DFT results

We ran optB88-vdW on S-site Cl (Cl_S) (site 2 of 4) in WMoS2Se2 (#6) (1/8 substitution) and found that its calculated widest DOS gap near the Fermi level EF is 0.440 eV and its calculated energy gap between occupied and unoccupied states is 0.000 eV. Experiment gives WMoS2Se2 (alloy, P63/mmc) an optical gap of 1.74 eV (nanostructure, UV-Vis absorbance).
When TiPtSi2 (100) (#31) (5.4 Å thick) is calculated with DFT-LDA (remark: doubtful: it includes the strain energy of another functional's geometry), the surface energy σ is 2.06 J m-2.
When the (100) surface of SnGeO4 (P-421m) (9.3 Å film) is calculated with MS2 (remark: doubtful: it includes the strain energy of another functional's geometry), the surface energy σ is 1.21 J m-2.
We ran rigid-ion Morse (force field) on the (11-20) surface of Mg3ZnO4 (R-3m) (4.5 Å film) and found that its surface energy σ is 2.03 J m-2.
We ran PBEsol0 on Na4SiGeS4O2 (#8) and found that its calculated bandgap is 4.33 eV.
We ran WC on a (111) slab of NiSi2 (about 12 Å thick, with copper in place of the outermost silicon) and found that its near-Fermi-level density of states (DOS, window half-width ≈ 0.2 eV) is 0.334 states/eV per atom.
We ran DFT (PBE) on beta-CoAl (110) (8.1 Å thick) and found that its average nearest-neighbor distance is 2.443 Å, its vertical distance between the film's topmost and bottommost nuclei is 6.250 Å and its shortest nearest-neighbor distance is 2.413 Å.
When Cu substituting for Ni (site 4 of 4) in Co2PtNi9 (P4/mmm) (11.1% Cu) is calculated with LAK, the near-Fermi-level density of states (DOS, window half-width ≈ 0.4 eV) is 0.896 states/eV per atom, the spin polarization near EF is -68.68 %, the total magnetization of the cell is 10.6 Bohr magnetons and the maximum atom-resolved spin moment is 2.117 Bohr magnetons.
When As4S2Se2BrCl3 (#6) is calculated with DFT-LDA, the electron effective mass m* is 0.37 m_e.
We ran DFT (PBE) on the (10-10) surface of NbC (P63/mmc) (12.8 Å film) and found that its average nearest-neighbor distance is 2.117 Å, its vertical distance between the film's topmost and bottommost nuclei is 10.78 Å and its shortest nearest-neighbor distance is 2.055 Å.
When the (11-20) surface of PtNiAl3 (P3m1) (6.2 Å film) is calculated with r²SCAN+rVV10, the surface energy σ is 1.88 J m-2.
When a neutral Si vacancy (next to 3 Ge, 5 Mo and 2 Si) in Mo3GeSi5 (Fmm2) (27-atom cell) is calculated with DFT-LDA, the near-Fermi-level density of states (DOS, window half-width ≈ 0.4 eV) is 0.398 states/eV per atom.
When Sc2O3 (#167) is calculated with DFT (PBEsol), the shear modulus (VRH average) is 84.85 GPa, the E_VRH is 221.0 GPa, the stiffness matrix element C11 is 326.3 GPa, the stiffness matrix element C12 is 161.0 GPa, the stiffness matrix element C13 is 118.7 GPa and the stiffness matrix element C33 is 254.4 GPa. As measured, Sc2O3 (cubic, Ia-3) has a shear modulus of 90 GPa (293 K) and a Young's modulus of 220 GPa (293 K).
When the (110) surface of FeCoPd2 (Pmmm) (8.7 Å film) is calculated with DFT-LDA, the magnetic moment per atom is 1.38 μ_B/atom.
We ran PET-MAD-S 1.6 (machine-learned potential) on Li4BaP2 (110) (#141) (4.9 Å thick) and found that its surface energy σ is 0.83 J m-2.
When the (010) surface of CoNiB (Ima2) (7.4 Å film) is calculated with r2SCAN meta-GGA (remark: doubtful), the E_vac − EF is 3.98 eV.